First-principles data

ordered CdS0.2Te0.8 [Imm2] / GW (G₀W₀@r2SCAN) / theoretical E_gap: 1.57 eV
Sc2MnNi3 [Cmmm] / r²SCAN / net magnetic moment μ: 0.74 μ_B/atom
NbV3Mo2Si2 [Pmm2], +1.5% uniaxial strain along [010] / r²SCAN / theoretical E_gap: 0.00 eV
cobalt boride Co2B [P63/mmc] / r²SCAN / V/N: 9.0 Å^3/atom; vs lab value: Co2B (I4/mcm): volume = 8.85 Å³/atom (diffraction)
lithium tantalum oxide Li7TaO6 [R3], [11-20], [1-100] shear strain component = +3% / PBEsol (remark: doubtful) / electron effective mass m*: 2.54 mₑ
ordered Al0.5Ga0.5PTe2Se2 [P1], -0.5% uniaxial deformation along [100] / PBEsol / reciprocal of the direction-averaged inverse hole effective mass: 0.306 mₑ / strain energy per atom: 0.112 meV per atom / uniaxial stress σ (positive in tension): -0.238 GPa
manganese iron zirconium germanide MnFeZrGe2 [I-4m2], at a pressure of 1.5 GPa / LDA / density of states within about 0.2 eV of the Fermi energy: 0.699 states/eV per atom / DOS spin polarization near EF: -33.43 % / highest spin moment of any atom: 2.145 μB
lanthanum gold oxide LaAuO3 [Pm-3m] / SevenNet-l3i5 (machine-learned potential) / ΔEf: -1.39 eV atom⁻¹
ordered SnS0.5Te0.5 [Amm2] / rev-vdW-DF2 / reflectivity at 589 nm: 57.84 % / refractive index at 589 nm: 3.900 / extinction coefficient k at 589 nm: 3.604 / refractive index at 193 nm: 0.998 / extinction coefficient k at 193 nm: 1.710
Co-Ag-Ru compound Co2Ag2Ru [I4mm] / PBEsol / ΔEf: 0.30 eV atom⁻¹
ordered CdS0.4Se0.2Te0.4 [R-3m] / HSE06 / theoretical E_gap: 0.00 eV
Ni-Al compound NiAl [R-3m] / PBEsol / V/N: 12.2 Å^3/atom; vs lab value: NiAl (Pm-3m): volume = 11.96 Å³/atom (diffraction)
silver fluoride AgF3 [C2/m] / rev-vdW-DF2 (remark: doubtful: a missing or small moment may come from starting with too little spin, or none) / reflectivity at 589 nm: 30.43 % / refractive index at 589 nm: 2.754 / extinction coefficient k at 589 nm: 1.320 / refractive index at 193 nm: 1.105 / extinction coefficient k at 193 nm: 0.028
CuAlF5 [Immm] / rSCAN (remark: doubtful: it includes the strain energy of another functional's geometry) / ΔEf: -2.99 eV atom⁻¹
zinc nickel oxide Zn2NiO3 [P-3m1] / HSE06 / highest spin moment of any atom: 1.696 μB
Ta-Co compound Ta7Co [Im-3m] / HSE12s / V/N: 17.1 Å^3/atom